Simulation summary

Within PBE0, cubic HfSrO3 is found to have a formation energy of -3.44 eV per atom. In the lab, HfSrO3 (monoclinic) shows a formation enthalpy of -1827 kJ/mol.
Within r2SCAN+U, VNiSiO5 [Cc] is found to have a mass per unit volume of 4.09 g/cm³.
NiVP [P-62m] was studied in r²SCAN, where its mean atomic volume equals 11.7 Å³/atom.
AuRb [P63/mmc] was studied in HSEsol, where its formation energy equals -0.18 eV per atom.
Within r²SCAN, Ga2InLuO6 [P-3m1] is found to have an electronic dielectric permittivity εel (r2SCAN meta-GGA) of 4.05.
Within r²SCAN, huntite-type CeSc3B4O12 is found to have a mean atomic volume of 11.1 Å³/atom. When it is measured, the volume is 11.03 Å³/atom (diffraction).
Be2SeS [I-42d] was studied in diffusion Monte Carlo on cohesion (with LDA's fixed nodes, against r2SCAN+rVV10), where its DMC correction to the cohesive energy equals -0.29 eV per atom.
Within an optimally tuned hybrid (PBE-based), Hg3Cs2Te4 [Ibam] is found to have a tuned short-range exact-exchange admixture of 28.1 % and a WF spread Ω for the orbital used to tune the hybrid of 5.82 Å².
Within r²SCAN, Ni2CaBa2Tl2O8 [I4/mmm] is found to have a formation energy of -1.75 eV per atom.
Within PBEsol, quasi-harmonic to first order, PbPaSb [P4/nmm] is found to have a direction-averaged linear CTE at 300 K from PBEsol of 11.2 ppm/°C, an average αL (PBEsol, 300–1000 K) of 11.8 ppm/°C and an average Grüneisen parameter at 300 K (PBEsol) of 1.79.
Within r2SCAN+rVV10, Cs2InSbI6 [Fm-3m] is found to have a computed energy gap of 0.00 eV.
Dy2CuO4 [Cmce] was studied in r²SCAN, where its mass per unit volume equals 8.62 g/cm³ and its ΔE vs. competing phases equals 8 meV per atom.
Ni2ZrHf [Pmma] was studied in r²SCAN, where its mass per unit volume equals 9.89 g/cm³, its cohesive energy Ec equals 5.82 eV per atom and its electronic density of states at the Fermi level N(EF) equals 0.52 per eV per atom.
AuAsF8 [P-1] was studied in r2SCAN+D4, where its mean atomic volume equals 14.0 Å³/atom.
double perovskite OsNiSr2O6 [I4/m] was studied in r²SCAN, where its ΔE for O2 release equals 3.87 eV per molecule and its first-step weight loss due to O2 release equals 1.5 %.
MnMg2NaTe4 [Pmn21] was studied in PBE, where its mass per unit volume equals 3.75 g/cm³, its ΔE vs. competing phases equals 118 meV per atom, its cohesive energy Ec equals 2.78 eV per atom and its electronic density of states at the Fermi level N(EF) equals 0.54 per eV per atom.
Pt4LuSi2 [P42/mnm] was studied in PBE, where its mean atomic volume equals 16.6 Å³/atom.
Se4S4 [P2/c] was studied in G0W0 from r2SCAN (with r2SCAN's spin-orbit coupling added), where its computed G0W0+SOC direct band gap equals 3.03 eV and its computed ΔEg (direct minus fundamental, SOC-corrected G0W0) equals 0.14 eV.
Within r2SCAN+rVV10, NaTaO3 [Fd-3m] is found to have a formation energy of -2.81 eV per atom. In the lab, NaTaO3 (orthorhombic perovskite, Pnma) shows a formation enthalpy of -1378 kJ/mol (powder, 298 K, oxide melt solution calorimetry with thermochemical cycle).
Within HSE06, AlIn2P3 [I-4m2] is found to have a mean atomic volume of 23.8 Å³/atom.
Within HSE06, SmNaO2 [I41/amd] (remark: 4f levels left out) is found to have a computed energy gap of 5.33 eV.
AlCaLiF6 [P42nm] was studied in HSE06, where its magnetic moment equals 0.00 Bohr magnetons per atom.
BaMnRuAs2 [P4/mmm] was studied in r²SCAN, where its mass per unit volume equals 6.56 g/cm³, its ΔE vs. competing phases equals 1 meV per atom, its cohesive energy Ec equals 4.36 eV per atom and its electronic density of states at the Fermi level N(EF) equals 0.22 per eV per atom.
In2Ni7Si8O26 [P1] (compare: mixture) was studied in PBEsol against the same mixture, where its energy above the competing phase assemblage at the GGA-PBEsol level equals 57 meV per atom.
BiLuO2Se [Cmcm] was studied in HSE06+D3, where its computed min. direct gap equals 2.90 eV and its mass per unit volume equals 9.82 g/cm³.
Within r2SCAN+rVV10, rutile-type VF2 is found to have a largest atomic magnetic moment of 2.24 μ_B, a net magnetization of 0.00 T and an energy change from FM to the most stable non-FM ordering of -8 meV per magnetic atom.
K3Rb7Cl10 [Cm] was studied in HSE06, where its computed min. direct gap equals 5.77 eV.
Within r²SCAN, TaCoNi [Imma] is found to have a B0 of 227 GPa.
AlHTe [I-4] was studied in r²SCAN, where its formation energy equals -0.24 eV per atom.
Mn3Se2S [P-62m] was studied in r2SCAN+rVV10, where its largest atomic magnetic moment equals 4.25 μ_B, its net magnetization equals 0.00 T and its energy change from FM to the most stable non-FM ordering equals -205 meV per magnetic atom.
CrFeO3 [R-3] was studied in r2SCAN+U, where its largest atomic magnetic moment equals 3.90 μ_B, its net magnetization equals 0.47 T and its energy change from FM to the most stable non-FM ordering equals -143.4 meV per magnetic atom.
Within r2SCANh, Cs2TiO3 [Cmcm] is found to have a computed min. direct gap of 4.90 eV, a mass per unit volume of 4.30 g/cm³ and a ΔE vs. competing phases of 13 meV per atom.